Calculated properties

## ordered Hg0.75Zn0.25S in R3m, no. 160
r²SCAN results
heat of formation: -0.4 eV atom⁻¹

## delafossite AgInO2, -0.8% (11-20) biaxial strain
M08-SO results
theoretical minimum direct energy gap: 5.502 eV
expt.: unstrained AgInO2 (3-layer polytype, R-3m): smallest direct gap 3.0 eV (powder, diffuse reflectance)

## Ba4Y3LuO10 in Cm, no. 8, -2% (010) biaxial strain
r²SCAN results
atomic volume: 18 Å^3/atom

## cubic Na2S
LDA results
atomic volume: 22 Å^3/atom
expt.: volume 23.39 Å³/atom (diffraction)

## Mg4Te5O3 in R3
PBEsol results
heat of formation: -1.0 eV atom⁻¹

## Ta5Pt in P2/m, no. 10
r²SCAN results
cell length a: 3.347 Å
unit cell dimension b: 4.609 Å
cell parameter along the c axis: 6.975 Å
ρ_calc: 17.48 g/cm³
mean NN distance: 2.796 Å
average distance from Pt to its 8 nearest neighbors: 2.819 Å

## MgCd2HgSSe3 in Pm
PBEsol results
atomic volume: 27 Å^3/atom

## AlGa2AsO7 in Cm
SevenNet-0 (machine-learned potential) results
G_VRH: 52.86 GPa
Young's modulus (Voigt–Reuss–Hill average): 141.2 GPa
Poisson's ratio νH in the Hill approximation: 0.336
vL (polycrystal): 6.843 km/s
isotropic aggregate VS: 3.404 km/s
Debye temperature ΘD from the average sound velocity: 501.1 K

## Zr2Mo3N5 in P-6m2, no. 187
TM results
density of states N(E) averaged over approximately EF ± 0.2 eV: 0.439 states/eV per atom

## AgIn2AsS2 in I-4m2, no. 119, under 2 GPa pressure
AM05 results
theoretical band gap: 0.0 eV

## Ba2MgAl7 in P-4m2, no. 115
SevenNet-0 (machine-learned potential) results
G_VRH: 12.67 GPa
Young's modulus (Voigt–Reuss–Hill average): 34.36 GPa
elastic stiffness constant C11: 57.77 GPa
elastic stiffness constant C12: 21.12 GPa
elastic stiffness constant C13: 35.70 GPa
elastic stiffness constant C33: 62.82 GPa

## 1T-VS2 in P-3m1, no. 164, [11-20] axis strained uniaxially by +2.4%
LDA results
remark: doubtful
atomic volume: 16 Å^3/atom

## La2Tl2SSe3 in P3m1, no. 156, fixed Y2Tl2SSe3 cell
ωB97X results
theoretical minimum direct energy gap: 6.860 eV

## Sr2PtAl in Amm2, no. 38
r²SCAN results
heat of formation: -0.7 eV atom⁻¹

## Sr3Sc2O5Te in P4/mmm, no. 123
N12 results
bulk elastic modulus: 85 GPa

## VAl3 in Pm-3m, no. 221, under 12 GPa pressure
HSE06 results
remark: without LO-TO splitting
highest Γ-point phonon frequency: 427 cm^-1